tetragonal NOClF4 (I4cm), at a pressure of 1 GPa by rev-vdW-DF2 -> volume 13.8 Å³/atom
Mg3Sc2Co2 (C2/m) by PBEsol -> density 3.683 g/cm³, mean distance to the nearest neighbour 2.506 Å, lattice constant a 9.602 Å, lattice constant b 3.953 Å, lattice constant c 6.728 Å, β of the conventional cell 97.61 °
FeSi5 (I4/mcm), -3% biaxial strain in the (001) plane by MS-PBEl -> density of states within about 0.4 eV of the Fermi level 0.482 states/eV per atom, energy relative to the unstrained cell 25.83 meV/atom, mean in-plane stress, positive in tension -10.98 GPa
tetragonal V4Mo3Mn (P4/mmm) by LDA -> density of states within about 0.2 eV of the Fermi level 0.604 states/eV per atom
orthorhombic MnFe3PdPt5 (Pmm2), using the MnFe3PdNi5 cell parameters by PBEsol (remark: doubtful) -> magnetic moment 0.50 μB/atom
cubic TiMo4In (F-43m) by PBEsol (remark: without LO-TO splitting) -> highest zone-center phonon 315 cm-1
orthorhombic PbCO3 (Pmmn), at a pressure of 2 GPa by r2SCAN+rVV10 -> lattice constant a 4.989 Å, lattice constant b 5.213 Å, lattice constant c 4.498 Å, density 7.585 g/cm³, mean distance to the nearest neighbour 1.557 Å, shortest distance from C to its first shell of neighbours 1.287 Å [lab value: PbCO3 (cerussite, Pnma) at ambient pressure: density 6.5 g/cm³ (approximate value)]
Cs2PdS2 (Immm), on the lattice of Cs2PdSe2 by HSE06 -> theoretical band gap 2.12 eV
orthorhombic Mg2PN3 (Cmc2_1), +2.4% equibiaxial strain in (100) by HSE06 -> volume 11.1 Å³/atom [lab value: unstrained Mg2PN3 (Cmc21): volume 10.87 Å³/atom (diffraction)]
hexagonal TiSe2 (P6_3mc), -0.8% equibiaxial strain in (0001) by r2SCAN+rVV10 -> density of states within about 0.2 eV of the Fermi level 0.273 states/eV per atom
tetragonal CoPt2Ni5 (I4/mmm) by r2SCAN -> lattice constant a 3.754 Å, lattice constant c 13.55 Å, density 12.91 g/cm³, mean distance to the nearest neighbour 2.482 Å
Co3Mn2Ru2Ni (P-4m2) by WC -> density of states within about 0.2 eV of the Fermi level 1.210 states/eV per atom, spin polarisation near the Fermi level 38.21 %, largest spin moment on one atom 2.032 μB
tetragonal CdB2O4 (I4/m), uniaxial [001] strain of -3.6%, laterally clamped by HSE06 -> electron effective mass 0.64 m_e
rhombohedral PdHg2Zn2 (R-3m) by PET-OMat-S (machine-learned potential) -> lowest optical phonon at the zone centre (negative if imaginary) 57.72 cm⁻¹
monoclinic Ni3PtAu2Cu9 (Cm) by r2SCAN -> density of states within about 0.4 eV of the Fermi level 0.581 states/eV per atom, spin polarisation near the Fermi level -40.55 %, largest spin moment on one atom 0.558 μB
trigonal Ca6SbP5 (P31m) by PBEsol -> volume 24.8 Å³/atom
trigonal ScAl6BAs8 (P3m1) by r2SCAN -> hole mass (harmonic mean over directions) 0.263 m_e
2H-CuAlO2 (P63/mmc), +2.4% uniaxial strain along [11-20], other dimensions held by PBEsol -> energy relative to the unstrained cell 4.425 meV/atom, uniaxial stress, positive in tension 6.605 GPa
orthorhombic ScFeC2 (Amm2) by PBEsol -> volume 10.3 Å³/atom
hexagonal ordered Mo0.5W0.5N (P-6m2), at a pressure of 20 GPa by r2SCAN -> change in volume -4.651 %
orthorhombic MoRu3 (Pmm2), -1% [010] uniaxial strain by LDA -> density of states within about 0.2 eV of the Fermi level 0.910 states/eV per atom, mean Fermi velocity 4.526 10⁵ m/s
Zr2Pb (I4/mcm) by OFR2 -> density of states within about 0.2 eV of the Fermi level 0.516 states/eV per atom
tetragonal Co3Ni4 (I4/mmm), +2.4% [001] uniaxial strain by r2SCAN -> density of states within about 0.2 eV of the Fermi level 0.933 states/eV per atom, spin polarisation near the Fermi level -72.80 %, largest spin moment on one atom 1.928 μB
Zn6S3SeTe2 (Cm) by PBEsol -> electron effective mass 0.13 m_e
trigonal Hg2Al3 (P-3m1) by PBEsol -> volume 20.8 Å³/atom
monoclinic Sr2BiSbO4BrCl (Pm), at a pressure of 8 GPa by WC -> electron effective mass 0.64 m_e
SrCaSiO4 (Cmcm) by MACE-MPA-0 (machine-learned potential) -> formation energy -2.97 eV/atom
La3Te4 (I-43d), +1% uniaxial strain along [110] by PBEsol -> density of states within about 0.4 eV of the Fermi level 0.735 states/eV per atom, energy relative to the unstrained cell 0.707 meV/atom, uniaxial stress, positive in tension 0.706 GPa
tetragonal ScCr2Si2 (I4/mmm) by PBEsol+DMFT (remark: not the ground state) -> largest lasting moment of a d shell in the paramagnet 0.779 μB, largest instantaneous moment of a d shell 2.096 μB, mass enhancement of the quasiparticles 1.699
hexagonal ScPd6In2 (P-62m) by r2SCAN -> density 10.12 g/cm³, mean distance to the nearest neighbour 2.691 Å, lattice constant a 7.553 Å, lattice constant c 3.031 Å, mean distance from the In site to its 11 nearest neighbours 2.845 Å
triclinic Lu3CuO6 (P-1), uniaxial [010] strain of +3%, laterally clamped by PBEsol (remark: doubtful) -> hole mass (harmonic mean over directions) 1.306 m_e
monoclinic Sc2GeO5 (C2/c), +1% [010] uniaxial strain by rigid-ion Morse (force field) -> volume 12.7 Å³/atom [lab value: unstrained Sc2GeO5 (C2/c): volume 12.69 Å³/atom (diffraction)]